Simulation summary

formula	space group	case	functional	remark	computed energy gap [eV]	lab value
TaVSi2P2	P4mm	-	WC	-	0.00	-
trigonal cesium nonachlorodibismuthate	-	-	DFT-LDA	-	2.60	Cs3Bi2Cl9 (Pnma): optical gap = 3.28 eV (spectroscopic ellipsometry)
La2ZnNiO6	R-3	on the lattice of La2ZnPtO6	GW (G0W0 from HSE06)	-	2.81	-
ordered Ga1.5Al0.5NSb	Cmm2	-	HSE	-	0.00	-
AuAsO4	C2/c	at the lattice parameters of AuPO4	DSH+SOC	-	5.41	-
Pt3Ag2Cu	P-3m1	-	HSE	-	0.00	-
LiBa4B3N6	Im-3m	-	HSE	-	3.27	-
Ta5Rh	P4/mmm	+2% equibiaxial strain in (001)	SCAN+rVV10	-	0.00	-
ordered Cd0.5Zn0.5Sn0.5Ge0.5Se2	Pm	-	evGW0@r²SCAN	doubtful: differences from other cells or methods may come from unequal k-meshes, smearings or other settings	1.20	-
ScCo2Ag	P4/mmm	-	GGA-PBEsol	-	0.00	-
Pb2Sn2SeTe3	R3m	-0.5% biaxial strain in the (0001) plane	PBEsol0	-	1.01	-
PbCd4Te2Se3	Cm	-	GW (G0W0 from PBEsol)	-	2.01	-